{"compound": "Fe2Ni7", "space_group": "P-62m", "system": "-1.2% biaxial strain in the (10-10) plane", "method": "DFT-PBEsol", "cell volume per atom [A^3/atom]": 10.5}
{"compound": "ZnMg5Ca8", "space_group": "#65", "system": "P = 2 GPa", "method": "PET-OMAD-S (machine-learned potential)", "cell volume per atom [A^3/atom]": 28.9}
{"compound": "MoCu5", "space_group": "P-62m", "method": "EAM (force field)", "cell volume per atom [A^3/atom]": 12.8}
{"compound": "AlPd7", "space_group": "#139", "system": "biaxial ε∥ = -1.6%, (001) plane", "method": "GFN1-xTB (tight binding)", "cell volume per atom [A^3/atom]": 15.3}
{"compound": "WRuO5", "space_group": "#15", "method": "DFT-r2SCAN", "cell volume per atom [A^3/atom]": 12.3}
{"compound": "AuLiRb2H6", "space_group": "#139", "method": "DFT-PBEsol", "cell volume per atom [A^3/atom]": 15.3}
{"compound": "TiMgN2", "space_group": "#122", "method": "MACE-MPA-0 (machine-learned potential)", "cell volume per atom [A^3/atom]": 12.8}
{"compound": "CrMo5", "space_group": "#12", "system": "uniaxial [010] strain of +0.5%", "method": "DFT-PBEsol", "cell volume per atom [A^3/atom]": 14.7}
{"compound": "Zn2HgCdTe4", "space_group": "#6", "method": "DFT-HSE06", "cell volume per atom [A^3/atom]": 32.1}
{"compound": "Sn2CaPbO6", "space_group": "#123", "method": "MACE-MPA-0 (machine-learned potential)", "cell volume per atom [A^3/atom]": 13.7}
{"compound": "zirconium dodecaboride (ZrB12)", "space_group": "#225", "experimental value": "volume = 7.82 Å³/atom (293 K, diffraction)", "method": "PBEsol+SOC", "cell volume per atom [A^3/atom]": 7.7}
{"compound": "CdPt5Si", "space_group": "#123", "method": "DFT-HSE06", "cell volume per atom [A^3/atom]": 15.8}
{"compound": "CV2", "space_group": "#164", "system": "uniaxial [0001] strain of -1.2%", "experimental value": "unstrained CV2 (Pbcn): volume = 10.99 Å³/atom (diffraction)", "method": "GFN1-xTB (tight binding)", "cell volume per atom [A^3/atom]": 10.7}
{"compound": "Ni2In3", "space_group": "P-3m1", "system": "+1.2% uniaxial strain along [0001]", "experimental value": "unstrained Ni2In3 (P-3m1): volume = 17.65 Å³/atom (diffraction)", "method": "DFT-r2SCAN", "cell volume per atom [A^3/atom]": 17.8}
{"compound": "In2MgSiN4", "space_group": "#121", "system": "biaxial ε∥ = +1.6%, (001) plane", "method": "DFT-r2SCAN", "cell volume per atom [A^3/atom]": 13.1}
{"compound": "WNb2S6", "space_group": "P-6m2", "method": "rev-vdW-DF2", "cell volume per atom [A^3/atom]": 19.2}
{"compound": "CoMn3Hf2", "space_group": "#166", "method": "DFT-PBEsol", "cell volume per atom [A^3/atom]": 13.3}
{"compound": "Al2ZnCo", "space_group": "#63", "method": "DFT-r2SCAN", "cell volume per atom [A^3/atom]": 13.5}
{"compound": "NbCo2Al", "space_group": "P4/mmm", "method": "PET-OMat-S (machine-learned potential)", "cell volume per atom [A^3/atom]": 12.9}
{"compound": "Li2SrGeSe4", "space_group": "I-42m", "system": "at 1 GPa", "method": "CHGNet 0.3.0 (machine-learned potential)", "cell volume per atom [A^3/atom]": 23.5}
{"compound": "A15 Cr3Ge", "system": "uniaxial [111] strain of -1%", "method": "mBEEF", "cell volume per atom [A^3/atom]": 11.4}
{"compound": "In2B4PSb5", "space_group": "#156", "system": "biaxial ε∥ = +0.75%, (0001) plane", "method": "r²SCAN+rVV10", "cell volume per atom [A^3/atom]": 21.7}
{"compound": "FeNO4", "space_group": "#5", "method": "DFT-PBEsol", "cell volume per atom [A^3/atom]": 12.0}
{"compound": "cubic potassium hexabromotellurate(IV)", "experimental value": "volume = 34.47 Å³/atom (diffraction)", "method": "DFT-PBEsol", "cell volume per atom [A^3/atom]": 33.3}